ZrZnSn2 [P4/mmm], at 1.5 GPa by HSE06 (remark: without LO-TO splitting) => highest Γ-point phonon frequency 191 cm-1
TiPd2Zn3 [P4mm] by r2SCAN (remark: without LO-TO splitting) => highest Γ-point phonon frequency 246 cm-1
ordered Hg₀.₁₂₅Cd₀.₁₂₅Zn₀.₇₅Se [P4̄2m] by r2SCAN => theoretical VBM–CBM gap 1.33 eV
LiNbO3 [P-1] by r2SCAN => V/N 12.3 A^3/atom [measured: LiNbO3 (R3c): volume = 10.63 Å³/atom (293 K, diffraction)]